First-principles data

## V2Pd9Cu (P4/mmm)
r²SCAN results
cell volume per atom: 14.4 A^3/atom

## intermetallic Sr2Pd4In5 (#69)
r²SCAN results
cell volume per atom: 23.6 A^3/atom

## intermetallic CaPdZn11 (#12)
r²SCAN results
cell volume per atom: 15.5 A^3/atom

## sodium thallium scandium bromide Na2TlScBr6 (#146)
r2SCAN+rVV10 results
cell volume per atom: 30.8 A^3/atom

## Bi3CmO6 (#146)
r²SCAN results
cell volume per atom: 16.2 A^3/atom

## cesium thallium cerium selenide Cs4TlCe3Se8 (#166)
r2SCAN+rVV10 results
cell volume per atom: 34.3 A^3/atom

## YNi2GeSi (#107)
r²SCAN results
cell volume per atom: 15.3 A^3/atom

## intermetallic Y6Pd2Al (#71)
r²SCAN results
cell volume per atom: 26.5 A^3/atom

## IrPSe (#61)
r²SCAN results
cell volume per atom: 16.9 A^3/atom

## BaCu2(PO4)2 (P-1)
r2SCAN+U results
cell volume per atom: 14.0 A^3/atom

## lanthanum yttrium carbide LaY2C6 (#12)
r²SCAN results
cell volume per atom: 14.9 A^3/atom

## intermetallic BaSr6Ca2 (#12)
r²SCAN results
cell volume per atom: 54.6 A^3/atom

## Cs2Cu2Sb2Se5 (#2)
r2SCAN+rVV10 results
cell volume per atom: 30.2 A^3/atom
expt.: volume 30.42 Å³/atom (diffraction)

## LaIrSiH (#129)
r²SCAN results
cell volume per atom: 16.9 A^3/atom

## lead chromium sulfide PbCr5S8 (#12)
r²SCAN results
cell volume per atom: 18.8 A^3/atom

## chromium vanadium oxide Cr2VO5 (#141)
r2SCAN+U results
cell volume per atom: 11.9 A^3/atom

## europium manganese hydride Eu2MnH6 (#225)
r²SCAN results
cell volume per atom: 10.8 A^3/atom

## sodium manganese bromide Na6Mn3Br14 (#143)
r2SCAN+U+rVV10 results
cell volume per atom: 29.4 A^3/atom

## manganese tantalum telluride MnTa2Te4 (#12)
r²SCAN results
cell volume per atom: 24.9 A^3/atom

## intermetallic CaFeGa4 (#51)
r²SCAN results
cell volume per atom: 17.5 A^3/atom

## intermetallic Ba6Ag5Au (#65)
r²SCAN results
cell volume per atom: 33.5 A^3/atom

## Gd2Te4O11 (#15)
r²SCAN results
cell volume per atom: 14.9 A^3/atom
expt.: volume 14.67 Å³/atom (diffraction)

## barium gadolinium iron oxide Ba3GdFe2O9 (#156)
r2SCAN+U results
cell volume per atom: 14.2 A^3/atom

## rubidium sodium neptunium oxide RbNa2NpO5 (#71)
r²SCAN results
cell volume per atom: 15.9 A^3/atom